Simulation summary

Task: estimate the HSE06 hybrid DFT result for Th₂Fe₂Si₂C (C2/m).
Answer: calculated band gap 0.00 eV

Q: What does HSE06 hybrid DFT give for Cu₄CrTe₄ (I4̄2m)?
A: The calculated band gap is 0.00 eV.

Q: What does HSE06 hybrid DFT give for Ni₂RuRh₂ (P3̄m1)?
A: The calculated band gap is 0.00 eV.

Q: What does r2SCAN meta-GGA give for Y₂AuZn₁₆ (R3m)?
A: The calculated band gap is 0.00 eV.

Q: What does r2SCAN meta-GGA give for La₂Mg (I4/mmm)?
A: The calculated band gap is 0.00 eV.

Task: estimate the HSE06 hybrid DFT result for Na₂Cd₂Se₂S (C2/m).
Answer: calculated band gap 2.20 eV

Task: estimate the r2SCAN+rVV10 result for C22H20N2O3 (P1).
Answer: calculated band gap 2.06 eV

Task: estimate the r2SCAN meta-GGA result for SrMg₉Ag₃ (C2/m).
Answer: calculated band gap 0.00 eV

Task: estimate the GW (G0W0@r2SCAN) result for thortveitite-type In₂Ge₂O₇ (C2/m).
Answer: calculated band gap 4.53 eV
Experimentally, it has a band gap of 4.43 eV.

Task: estimate the HSE06 hybrid DFT result for Ba3Cu2O4Cl2 (Pmma).
Answer: calculated band gap 3.23 eV

Task: estimate the r2SCAN meta-GGA result for BaMg₂Ag (Cmcm).
Answer: calculated band gap 0.00 eV

Task: estimate the HSE06 hybrid DFT result for CaSnO₃ (R3̄c).
Answer: calculated band gap 4.09 eV
Experimentally, CaSnO3 (Pnma) has an optical gap of 4.44 eV (at an unstated temperature).